With rev-vdW-DF2, we obtain for MoS4V in #187 (biaxially strained by +0.5% in the (0001) plane) a density of states N(E) averaged over approximately EF ± 0.2 eV of 0.326 states/eV per atom, a spin polarisation near the Fermi level of -37.60 % and a maximum atom-resolved spin moment of 0.693 Bohr magnetons.
Calculations on AgAlCoTi in #99 (biaxially strained by -1.2% in the (001) plane) with PBE (remark: doubtful) yield an average band velocity magnitude at EF of 2.358 10⁵ m/s.
Calculations on R8 Ge in R-3 with GFN1-xTB (tight binding) yield an isotropic aggregate VP of 4.420 km/s, a transverse sound velocity vt of the polycrystalline aggregate of 2.513 km/s and an elastic Debye temperature θD of 295.0 K. When Ge (Fd-3m) is measured, the longitudinal speed of sound is 5.41 km/s, the transverse speed of sound is 3.1 km/s (293 K) and the Debye temperature is 374 K.
With PBE+D3(BJ), we obtain for epsilon-GaSe a formation energy per atom of -0.56 eV per atom. When GaSe (P-6m2) is measured, the formation enthalpy is -159 kJ/mol (298 K).
Calculations on N2SnTi in #166 with LDA yield a formation energy per atom of -0.77 eV per atom.
With PET-OMAD-S (machine-learned potential), we obtain for AlB2 in #191 (remark: without LO-TO splitting) a highest Γ-point phonon frequency of 939 cm⁻¹. When it is measured, the highest zone-centre phonon is 980 cm⁻¹ (hexagonal AlB2-type, Raman scattering).
Calculations on Br2Cr2ISb in #25 with rev-vdW-DF2 (remark: doubtful: the k-mesh, or the interpolation on it, may be too coarse) yield a magnetic moment of 1.10 μB/atom.
With PBEsol, we obtain for NiPtSi4 in #166 (using the CoNiSi4 cell parameters) a mean NN distance of 2.248 Å and an average of the 8 shortest interatomic distances from the Pt site of 2.366 Å.
With LDA, we obtain for Ni3Sb in #166 a magnetic moment of 0.19 μB/atom.
Calculations on cubic O3W (-2% [001] uniaxial strain) with HSE06@PBE yield a theoretical band gap Eg of 2.13 eV. Measurements on unstrained O3W (P21/c) find a band gap of 2.7 eV.
Calculations on In2AlP2As in P3m1 (at 6 GPa) with r2SCAN yield a mean atomic volume of 23.0 Å^3/atom.
With PBE, we obtain for Pb4SSeTe2 in #25 (biaxially strained by +1.6% in the (001) plane) (remark: doubtful: the result may have an error that comes from the set-up or the analysis) a conduction-band effective mass of 0.17 m0.
Calculations on NiO in #166 (under +5.4% shear between [1-100] and [0001]) with CHGNet 0.3.0 (machine-learned potential) yield an E(ε) − E(0) of 5.518 meV atom⁻¹ and a shear stress τ of 3.311 GPa.
Calculations on vacancy-ordered double perovskite Cl6Cs2Ti with GW (G0W0@PBEsol) yield a theoretical band gap Eg of 4.96 eV. When Cl6Cs2Ti (Fm-3m) is measured, the optical gap is 2.54 eV (film, optical absorption onset).
Calculations on an isolated sheet of ordered Sn0.5Ge0.5Se (+0.8% in-plane uniaxial strain perpendicular to the shortest lattice vector) with PBEsol (remark: doubtful) yield an electron affinity (EA) of 3.40 eV.
Calculations on Cd4SSeTe2 in #6 (biaxially strained by +3% in the (001) plane) with PBEsol yield a lattice parameter a of 7.416 Å, a lattice constant b of 4.532 Å, a cell parameter along the c axis of 7.363 Å, a ρ_calc of 5.475 g/cm^3, a mean NN distance of 2.649 Å and a smallest first-neighbour distance of tellurium of 2.779 Å.